Computed values

SrPd₂As₂ [P2/m, monoclinic], Zn_Pd center, site fraction 1/12 / r2SCAN / electronic DOS in a window of about ±0.4 eV centered on the Fermi energy 0.310 states/eV per atom
yttrium niobate (YNbO₄) [P2/c, monoclinic], (001) face, 10.5 Å thick / HSE06@PBE / E_vac − E_VBM 8.40 eV
Ag₂CuSn(010) [P2₁/m, monoclinic], 6.8 Å thick / r2SCAN / E_vac − EF 4.44 eV
cuprite copper(I) oxide(111), 9.8 Å thick / PET-OMAD-S (machine-learned potential) / surface energy γ 0.85 J m⁻²
SiSn [Imm2, orthorhombic], neutral V_Si center (site 3 of 3), 30-atom supercell / PBE / theoretical ε(lowest unoccupied) − ε(highest occupied) 0.000 eV
InGaN₂ [R3m, rhombohedral], C_N center (next to 1 Ga and 3 In), site fraction 1/14 / PBE / unit-cell edge length a 3.388 angstrom / unit-cell parameter c 16.82 angstrom / doped-site bond distance d_avg, averaged over the 4 nearest neighbours 2.096 angstrom / lattice volume change on a per-atom basis 0.621 %
InGa₂P₃ [P6₃mc, hexagonal] / r2SCAN / theoretical band gap Eg 1.29 eV
fcc gold / revPBE+D3(BJ) / cell volume per atom 16.9 Å³/atom [experiment: volume = 16.96 Å³/atom (diffraction)]
gallium(II) selenide (GaSe), Sn_Ga center in a sheet, site fraction 1/18 / HSE06 / E_vac − E_VBM 4.14 eV
SnGe₃Te₄(010) [Cm, monoclinic], 8.4 Å thick / HSE06 / CBM depth below vacuum 3.92 eV
zinc blende gallium(III) phosphide(110) [F4̄3m, cubic], 15.6 Å thick / PBE / surface energy γ 0.75 J m⁻² [experiment: surface energy = 1.9 J/m² (zinc-blende, (110) face)]
W₂Se₃Te, 2D sheet / r2SCAN / conduction-band effective mass 0.35 m_e